ZrTi3N4 (Pm-3m) by DFT (LDA) → density of states within about 0.2 eV of the Fermi energy 0.421 states/eV per atom
InGaO3 (R-3) by PBE0@PBE → calculated direct band gap 3.873 eV [expt.: InGaO3 (β-Ga2O3 type, C2/m): band gap = 3.3 eV (approximate)]
CaMg7Ge4 (P-43m) by HSEsol → calculated VBM–CBM gap 0.76 eV
wurtzite CdSe (P63mc), +1% uniaxial strain along [0001], other dimensions held by DFT (PBE) → ⟨dNN⟩ 2.692 Å, smallest first-neighbour distance of selenium 2.692 Å, d_max from Se to its first coordination shell 2.703 Å
Mo2SSe3 (P-6m2), -0.75% biaxial strain in the (0001) plane by MS2 → calculated VBM–CBM gap 0.51 eV
Mg2CoSi2O7 (P-421m) by DFT (r2SCAN) → net spin moment 0.00 Bohr magnetons per atom
rhombohedral GeTe by DFT (LDA) → arithmetic mean of the Voigt and Reuss shear moduli 35.80 GPa, VRH-averaged elastic modulus E 85.80 GPa, stiffness matrix element C11 113.2 GPa, stiffness matrix element C12 19.45 GPa, stiffness matrix element C13 28.06 GPa [expt.: shear modulus = 23.4 GPa (ultrasonic pulse-echo time of flight), Young's modulus = 50.9 GPa (resonant ultrasound spectroscopy at room temperature)]
In5N2Sb3 (I-4m2), +1.6% biaxial strain in the (001) plane by optB88-vdW → density of states within about 0.2 eV of the Fermi energy 0.343 states/eV per atom
zinc-blende ScN (F-43m) by PBE0 → calculated VBM–CBM gap 4.36 eV [expt.: ScN (rock salt, Fm-3m): band gap = 1.2 eV (ARPES)]
LiAgSbNi3O8 (R3m) by DFT (PBEsol) → average volume per atom 10.8 Å^3/atom
CaAl2HfO6 (R32) by DFT (PBE) → lowest ω_opt(Γ) (< 0 if imaginary) -201.4 cm-1, direction-averaged optical dielectric constant 4.331, directionally averaged long-wavelength refractive index 2.081, optical anisotropy Δn (ne − no) -0.011
Rb2MnTe2 (Ibam), -2.25% biaxial strain in the (001) plane, other dimensions held by DFT (PBEsol) → highest spin magnetic moment among all atomic sites 4.055 μ_B, strain energy 6.400 meV atom⁻¹, direction-averaged in-plane stress σip (positive for tension) -1.105 GPa
Zr2NCl (P-6m2) by PET-OMat-S (machine-learned potential) → lowest ω_opt(Γ) (< 0 if imaginary) 114.7 cm-1
BaTe3 (P-421m) by HSE06@PBE → calculated direct band gap 1.333 eV
RbCa4AsO3 (P-6m2) by DFT (PBE) → average volume per atom 25.1 Å^3/atom
W2SeTe3 (P-3m1), P-3m1 order with 5% unlike pairs by r²SCAN+rVV10 → enthalpy of formation -0.19 eV atom⁻¹
As4SeO (Pc) by r²SCAN+D3(BJ) → average volume per atom 20.3 Å^3/atom
PbTiCSn (P3m1) by PET-OMat-S (machine-learned potential) → arithmetic mean of the Voigt and Reuss shear moduli 28.46 GPa, VRH-averaged elastic modulus E 74.48 GPa, stiffness matrix element C11 107.5 GPa, stiffness matrix element C12 43.60 GPa, stiffness matrix element C13 39.95 GPa, stiffness matrix element C33 121.8 GPa
In4Se3S, sheet by DFT (LDA) → electron band mass 0.18 mₑ
MgSnBi2 (R3m) by DFT (r2SCAN) (remark: doubtful) → density of states within about 0.2 eV of the Fermi energy 0.140 states/eV per atom
GeSi5 (P2/m), at 2 GPa by DFT (PBEsol) → mh* (harmonic average over directions) 0.206 mₑ
BiRuLa2O6 (R3), at 7.5 GPa by DFT (PBE) (remark: doubtful: the cells may differ in a second way, such as a distortion that only some of them made, so their differences needn't come from the stated change) → relative volume change -7.961 %
cubic Cs3Sb (Fm-3m), at 1.5 GPa by PBE0 → calculated VBM–CBM gap 1.97 eV [expt.: Cs3Sb (DO3, Fm-3m) at ambient pressure: band gap = 1.6 eV]
LaYO3 (P3m1) by GW (G₀W₀@PBE) → calculated VBM–CBM gap 5.68 eV
AgHg2GaS4 (Pmn21) by PET-OMAD-S (machine-learned potential) → lowest ω_opt(Γ) (< 0 if imaginary) 21.84 cm-1
HfZr3S8 (C2/c) by DFT (PBE) → enthalpy of formation -1.53 eV atom⁻¹
WMoS2Se2 (P3m1), +1% biaxial strain in the (0001) plane by optB88-vdW (remark: doubtful: the k-points may have missed a band edge, or a crossing of bands) → electron band mass 0.56 mₑ
ZnSnO2 (P4mm), at 4 GPa by DFT (LDA) → electron band mass 0.39 mₑ
PtWSe4 (P2/m), at 4 GPa by optB88-vdW → average volume per atom 21.1 Å^3/atom
Ru3Ni (P-6m2), +2% biaxial strain in the (0001) plane by DFT (PBE) → lattice parameter a 2.751 Å, lattice parameter c 8.282 Å, mass per unit volume 11.07 g/cc, ⟨dNN⟩ 2.601 Å, smallest first-neighbour distance of nickel 2.593 Å, d_max from Ni to its first coordination shell 2.751 Å
Cd2ZnSeTe2 (Imm2), +3% biaxial strain in the (100) plane by SevenNet-0 (machine-learned potential) → strain energy 10.44 meV atom⁻¹, direction-averaged in-plane stress σip (positive for tension) 1.760 GPa
WMo3S8 (Pmm2), +3% biaxial strain in the (010) plane by DFT (LDA) → electron band mass 0.56 mₑ